DFT results

LC-ωPBE run on tetragonal SrHfO3 (space group I4/mcm), -1.5% biaxial strain in the (110) plane finished: calculated minimum direct band gap = 11.30 eV; vs measured: SrHfO3 (Pnma): band gap 6.1 eV (film, spectroscopic ellipsometry)
HSE06 run on Cu₂ThK₂S₄ (space group C2/m), at 3 GPa finished: calculated minimum direct band gap = 1.945 eV; vs measured: Cu2ThK2S4 (C2/m) at ambient pressure: band gap 2.17 eV (optical measurement)
r2SCAN run on Cs₃SO₄H (space group P-43m) finished: calculated minimum direct band gap = 3.510 eV
HSEsol run on AlB₂P₂As (space group I-4m2) finished: calculated minimum direct band gap = 1.409 eV